| crystal | symmetry | functional | average volume per atom [Å3/atom] | measured |
|---|---|---|---|---|
| B8 AlAs | - | r2SCAN meta-GGA | 18.1 | AlAs (F-43m): volume = 22.67 Å³/atom (diffraction) |
| Mg2TiO4 | P-1 | r2SCAN meta-GGA | 11.6 | - |
| TiZnBaSe4 | P4/nbm | HSE06 hybrid DFT | 30.1 | - |
| CaCu4Zn4 | I4/m | r2SCAN meta-GGA | 16.2 | - |